DFT (PBE) gives a (10-10)-oriented film of Sn₂CdAu (about 12 Å thick (on the ordered crystal's own axes), with Ge for the outermost Sn) a work function φ of 4.25 eV.
PBEsol+D3(BJ) predicts that a CuKS₂(100) slab [Cmcm] (10.8 Å film) has an ionization energy of 4.49 eV.
MACE-MPA-0 (machine-learned potential) gives Ga substituting for Sn in Rh2Sn [Pnma] (1 in 8) a substitutional energy of -0.12 eV.
DFT (r2SCAN) gives a Cu₂NiCo₂(001) slab [Immm] (6.2 Å film) a DOS within ~0.2 eV of EF of 0.959 states/eV per atom, a spin polarization ratio near the Fermi energy of -69.66 % and a highest spin magnetic moment among all atomic sites of 2.027 μ_B.
HSE03 gives a Sn₄PbSe₅(110) slab [I4/mmm] (9.0 Å film) an ionization energy of 4.24 eV.
DFT (PBEsol) predicts that Mg2Ag4SiGeTe8 [C2] has a ΔEf of -0.22 eV atom⁻¹.
r²SCAN+rVV10 gives a cubic zirconium nitride(001) slab (15.9 Å film) a work function φ of 2.23 eV. As measured, ZrN (Fm-3m) has a work function of 3.9 eV.
DFT (PBEsol) gives an Ag₂Au₃(001) slab [Immm] (7.2 Å film) a DOS within ~0.2 eV of EF of 0.283 states/eV per atom.
PET-MAD-S 1.6 (machine-learned potential) predicts that ordered Cd₀.₅Hg₀.₅ZrS₃ [R32] has a bulk modulus B of 89 GPa.
DFT (PBEsol) gives a gold atom occupying a palladium lattice site in Al₃Pd₂ [C2/m] (under -1.5% of biaxial strain in the (11-20) plane, 1 in 12) a substitutional energy of 0.83 eV.
PBE+D3(BJ) predicts that an atomically thin sheet of ordered Hf₀.₅Zr₀.₅Se₁.₅Te₀.₅ [Pm] (1 layer) has a cleavage energy Ecl of 0.44 J/m^2.
PW91 predicts that a neutral scandium interstitial in rock-salt scandium phosphide (32-atom cell, P-rich) (remark: doubtful: it includes the strain energy of another functional's geometry) has a formation enthalpy of 7.18 eV.
DFT (PBEsol) gives an ordered In₀.₂₅Al₀.₇₅As(010) slab [Cm] (6.1 Å film) a surface energy of 0.77 J/m^2.
DFT (PBEsol) gives an ordered ZnSe₀.₅S₀.₅(100) slab [Pmn2₁] (5.8 Å film) an electron affinity of 3.52 eV.
optB86b-vdW predicts that a sheet of Mo2SSe3 [P21/m] (2 layers) (remark: doubtful) has a conduction-band effective mass of 1.01 m₀.
AM05+SOC predicts that ordered Sn₀.₅Si₀.₅ [R3m] has a DOS within ~0.4 eV of EF of 0.193 states/eV per atom.
DFT (PBEsol) gives ordered PtGe₀.₅Si₀.₅ [Pmma] a mean atomic volume of 15.0 Å3/atom.
PET-MAD-S 1.6 (machine-learned potential) gives a Zn₂Th₃La(110) slab [Fmm2] (7.3 Å film) a surface energy of 1.17 J/m^2.
rev-vdW-DF2 gives an atomically thin sheet of molybdenum ditelluride (MoTe₂) [P2₁/m] (2 layers) a work function φ of 4.48 eV. As measured, MoTe2 (1T' (monoclinic), P21/m) has a work function of 4.5 eV (film, UPS).
HSE06@PBE predicts that a Si₂CN₄(100) slab [Aea2] (5.5 Å film) has an electron affinity of 2.36 eV.
PBE+D3(BJ) predicts that Ga substituting for Zn (site 2 of 2) in MgCdZn2S4 [R3m] (1 in 8) (remark: doubtful: it includes the strain energy of another functional's geometry) has a substitutional energy of 1.31 eV.
vdW-DF-C09 predicts that a Co₂Ru(0001) slab [P-3m1] (6.2 Å film) has a DOS within ~0.2 eV of EF of 1.654 states/eV per atom, a spin polarization ratio near the Fermi energy of -24.58 % and a highest spin magnetic moment among all atomic sites of 1.349 μ_B.
DFT (PBEsol) gives a neutral N interstitial in LiYAgP2 [P2/m] (30-atom cell) a DOS within ~0.4 eV of EF of 0.335 states/eV per atom.
PBE+D3(BJ) gives a sheet of ZrTiSeS5 [Pm] (1 layer) a ΔEf of -1.16 eV atom⁻¹.
DFT (PBE) gives ordered LiGeTa₀.₇₅Nb₀.₂₅O₅ [Pm] a ρ of 5.245 g/cm^3, an avg. NN distance rNN of 1.820 Å, a unit-cell edge length a of 7.652 Å, a b-axis lattice constant of 6.788 Å, a unit cell dimension c of 7.765 Å and a conventional-cell β of 90.00 deg.
DFT (PBE) predicts that a (10-10)-oriented surface of titanium monosulfide (TiS) [P6₃/mmc] (11.3 Å film) has a work function φ of 3.96 eV.
DFT (PBE) predicts that a phosphorus atom occupying an oxygen lattice site (3-fold site) in ordered Sn₀.₅Si₀.₅O₂ [Cmmm] (1 in 16) has a unit-cell edge length a of 6.142 Å, a b-axis lattice constant of 7.164 Å, a unit cell dimension c of 3.189 Å, a d_avg (doped site to nearest atom) of 2.256 Å and a change in average atomic volume of 14.32 %.
DFT (PBE) predicts that an omega-titanium(10-10) slab (9.0 Å film) has a surface energy of 2.09 J/m^2. Measurements on Ti (P63/mmc) find a mean surface energy of 1.7 J/m².
MACE-MPA-0 (machine-learned potential) predicts that beta-brass (ZnCu) has a mean atomic volume of 13.0 Å3/atom. As measured, ZnCu (Pm-3m) has a volume of 12.77 Å³/atom (diffraction).
DFT (PBEsol) gives TiSi₃O₈ [Immm] a static dielectric constant κ of 26.8.
r²SCAN+SOC gives Hg₂Sr₃ [P4/mbm] (remark: doubtful) a DOS within ~0.2 eV of EF of 0.842 states/eV per atom.
PBE+D3(BJ) gives Hf3ZrS8 [P2/m] a mean atomic volume of 21.7 Å3/atom.